crystal & symmetry & system & functional & remark & high-frequency dielectric constant ε_∞ & experiment \\
\hline
cubic AlP & - & - & DFT (r2SCAN) & - & 7.26 & electronic permittivity = 7.54 \\
BaLiF3 & Pm-3m & on the r2SCAN structure & r2SCAN with spin-orbit coupling, by independent particles and with the shift to HSE06's gap & - & 2.43 & - \\
scheelite-type NaIO4 & - & - & revPBE+D3 & - & 3.14 & - \\
spinel Cr2CdO4 & Fd-3m & - & PBEsol+U & on the crystal relaxed again in that, with a U of 2.8 eV on Cr & 5.53 & electronic permittivity = 4.6 (cubic spinel, single crystal, infrared reflectivity fit) \\
olivine-type Al2BeO4 & - & - & DFT-PBE & - & 3.18 & - \\
cubic WNa2O4 & - & - & BLYP & - & 2.75 & - \\
perovskite SrGeO3 & - & - & r2SCANh & - & 3.99 & - \\
rock-salt CaSe & - & - & PBE0 & - & 4.92 & electronic permittivity = 5.04 (rock-salt) \\
Ga2MgS4 & C2/c & - & r2SCAN+D3 & - & 5.22 & - \\
zinc-blende BP & F-43m & - & revPBE & - & 9.15 & electronic permittivity = 8.2 (zinc-blende) \\
InI & Cmcm & - & HSE06+D3 & - & 9.49 & electronic permittivity = 7.7 \\
double perovskite WZnBa2O6 & - & - & DFT (r2SCAN) & - & 4.57 & - \\